Calculated properties

zinc tin diarsenide in R3m, #160 | DFT-r2SCAN | lowest optical phonon at the zone centre (negative if imaginary): 49.33 cm⁻¹ | mean lattice thermal conductivity at 300 K: 14.33 W/(m K) | lattice thermal conductivity across the c axis at 300 K: 16.94 W/(m K) | lattice thermal conductivity along the c axis at 300 K: 9.099 W/(m K) | mean lattice thermal conductivity at 300 K with a single isotope of each element: 14.75 W/(m K) [experimental value: ZnSnAs2 (I-42d): thermal conductivity = 7.4 W/(m K) (298 K); ZnSnAs2 (chalcopyrite, I-42d): thermal conductivity = 15 W/(m K) (300 K)]
Ga$_{4}$BP$_{5}$ in R3m, #160 | r2SCAN+D3(BJ)-ATM | volume: 18.4 Å³/atom
FrAgCu$_{2}$Se$_{2}$ in C2/m, #12, -1% (010) biaxial strain | DFT-PBEsol (remark: without LO-TO splitting) | highest zone-center phonon: 332 cm-1
barium dioxide in Cmcm, #63, uniaxial strain ε = -2.4% along [010] | DFT-PBEsol | lowest optical phonon at the zone centre (negative if imaginary): 92.19 cm⁻¹ | mean electronic relative permittivity: 3.213 | long-wavelength refractive index (mean over directions): 1.792 [experimental value: unstrained BaO2 (I4/mmm): refractive index = 1.775 (at 589 nm, middle principal value)]
KMgZnBO$_{3}$Br$_{2}$ in R3, #146 | DFT-PBEsol | volume: 22.6 Å³/atom
In$_{2}$GaAlSb$_{4}$ in P$\bar{4}$m2, #115 | BEEF-vdW | elastic constant C44: 27.60 GPa | Poisson's ratio (Hill average): 0.266 | Vickers hardness (empirical estimate): 3.257 GPa | longitudinal speed of sound in a polycrystal: 3.686 km/s | transverse speed of sound in a polycrystal: 2.081 km/s | elastic Debye temperature: 213.0 K
Zn$_{2}$Ni$_{3}$Si in R$\bar{3}$m, #166 | LDA (VWN)+SOC | density of states within about 0.2 eV of the Fermi level: 0.353 states/eV per atom
KBiSe2 in R3m, at 3 GPa | GW (G₀W₀@r2SCAN) | calculated smallest direct gap: 2.244 eV [experimental value: KBiSe2 (alloy, Fm-3m) at ambient pressure: band gap = 0.84 eV (diffuse reflectance)]
Rb$_{4}$HgP$_{2}$ in R$\bar{3}$m, #166 | PET-OMAD-S (machine-learned potential) | bulk modulus: 16 GPa
TaPtSe$_{3}$Te in Cm, #8 | rVV10 | bulk modulus: 40 GPa
Cu$_{2}$GeS$_{2}$Te in Imm2, #44 | DFT-HSE06 | electron effective mass: 0.26 m_e
ScCu2Si2 in I4/mmm | SevenNet-0 (machine-learned potential) | volume: 14.7 Å³/atom